* ordered Ga0.75Al0.25P [I-42m, tetragonal]: r²SCAN G 56 GPa, Young's modulus (Y) 139 GPa
* Mg3Mn2N10Ti5 [Cm, monoclinic]: r²SCAN computed band gap Eg 0.00 eV
* Ba4N20Zr15 [P-1, triclinic]: r²SCAN atomic volume 14.1 Å³ per atom
* Co3Fe4Ir [Im-3m, cubic]: r²SCAN incompressibility 203 GPa
* AlBeN4PZn [Pna21, orthorhombic]: r²SCAN ΔEf -1.07 eV/atom
* AsB5BeLi [Cmce, orthorhombic]: r2SCAN+rVV10 atomic volume 9.3 Å³ per atom
* BeSnAsP [Cc]: r²SCAN mass per unit volume 4.61 g/cm³, E_compound − E_competing phases 5 meV per atom, cohesive energy per atom 3.60 eV/atom
* AlLaO5Sr2 [Pbcm, orthorhombic]: r2SCAN+U, at the ground state's structure estimated depth of the Ce³⁺ 5d level below the conduction band edge 0.60 eV
* Ba6O18Ru4TiTl [P-3m1, trigonal]: r2SCAN+rVV10 (remark: the magnetic order is undecided) largest site-resolved magnetic moment 1.28 Bohr magnetons, spontaneous magnetization 0.00 T, modulus of the electron spin polarization P(EF) 0.00 %, energy of the lowest non-ferromagnetic order relative to the ferromagnetic state -34 meV per magnetic atom
* Bi3SSe3 [P21/m, monoclinic]: r2SCAN+rVV10 ΔEf -0.32 eV/atom
* BLaLiPd6 [P4/nmm, tetragonal]: r²SCAN net magnetization 0.00 μ_B/atom
* YZrP2 [P4/mmm]: r²SCAN ΔEf -1.65 eV/atom
* GeO4Ti [Cmcm, orthorhombic]: HSE computed band gap Eg 3.24 eV
* Ba4BiGe3 [Amm2, orthorhombic]: r2SCAN+rVV10 (remark: the magnetic order is undecided) net magnetization 0.07 μ_B/atom
* LuPPt [P-6m2, hexagonal]: r²SCAN ΔEf -1.42 eV/atom
* ordered WGe1.5Si0.5 [P4mm, tetragonal]: r²SCAN incompressibility 200 GPa
* LuAsO3 [Pnma]: HSE net magnetization 0.00 μ_B/atom
* Nb5Te2Tl2 [P4/mmm, tetragonal]: r2SCAN+rVV10 ΔEf -0.19 eV/atom
* orthorhombic F3Sm: r²SCAN atomic volume 12.8 Å³ per atom; vs experiment: volume 13.00 Å³/atom (diffraction)
* MnPt5 [Cmmm, orthorhombic], neutral Mn-site vacancy (V_Mn): r²SCAN vacancy-induced change in total magnetic moment -6 Bohr magnetons
* Li2MgGeS4 [I-4]: r²SCAN incompressibility 42 GPa
* NbO3Rb [R3m, rhombohedral]: r²SCAN ΔEf -2.70 eV/atom
* BaBi3Na2O13Tc [R3, rhombohedral], (0001) surface plane: r2SCAN+rVV10 CBM depth below vacuum (semi-local functional) 5.12 eV, depth of the valence band maximum below the vacuum level in semilocal DFT 6.28 eV
* Ga4Na2RhRu [P4/mmm, tetragonal], face: (0 0 1): a learned potential, on slabs that it relaxed and DFT didn't ⟨γ⟩_Wulff (MLIP-relaxed slabs, not DFT-relaxed) 0.84 J m-2, percentage area of the dominant form in the equilibrium habit, from slabs optimised with a machine-learned interatomic potential and not DFT 32 %, Wulff shape flatness (MLIP-relaxed slabs, no DFT relaxation) 1.53, elongation of the Wulff construction from slabs optimized with a machine learning interatomic potential but not with DFT 1, ECS sphericity from MLFF-relaxed slabs without DFT relaxation 0.92, proportion of the equilibrium habit covered by {001} faces, based on MLP-relaxed slabs without DFT re-relaxation 32 %